| Compound | Symmetry | System | observed | Method | Result |
|---|---|---|---|---|---|
| TaCr3Al2C2 | P3m1 | - | - | PBEsol | bulk modulus 198 GPa |
| ScAl₂Ga₂N₅ | No. 44 | - | - | HSE06 | computed band gap 3.9 eV |
| NbWTa₂Te₈ | No. 25 | - | - | rev-vdW-DF2 | volume 26 Å³/atom |
| LuAgSi | P-62m | - | - | PBEsol | formation energy -0.6 eV/atom |
| hexagonal GaTe | - | pressurized to 4 GPa | GaTe (P63/mmc): smallest direct gap 1.45 eV (film, optical transmission) | TASK | computed band gap 0.5 eV |
| antiperovskite Sr₃SnO | - | -3% (001) biaxial strain, out-of-plane dimension fixed | - | PBEsol | reflectance at 589 nm 38.34 %; refractive index at 589 nm 3.329; extinction coefficient at 589 nm 1.690; refractive index at 193 nm 1.001; extinction coefficient at 193 nm 1.387 |
| La2Sn2Ge | Cmcm | - | - | BLYP | computed band gap 0.0 eV |
| NaCl-type YP | - | - | volume 22.69 Å³/atom (diffraction) | MS2 | volume 23 Å³/atom |
| Ti₃Zn₅ | No. 47 | - | - | AM05 | density of states within about 0.2 eV of the Fermi level 0.866 states/eV per atom; largest spin moment on one atom 0.000 μB |
| Mg₂ScMoO₆ | No. 12 | - | - | PBEsol | density of states within about 0.2 eV of the Fermi level 0.292 states/eV per atom; spin polarisation near the Fermi level 86.60 %; largest spin moment on one atom 0.804 μB |
| U₂Ru₂Ga | No. 127 | - | - | PBEsol | density 13.67 g/cm³; mean distance to the nearest neighbour 2.648 Å; lattice constant a 7.192 Å; lattice constant c 3.513 Å; mean distance from the Ru site to its 9 nearest neighbours 2.780 Å |
| TiV₃W₈ | No. 115 | - | - | PBEsol | net magnetic moment 0.1 μB/atom |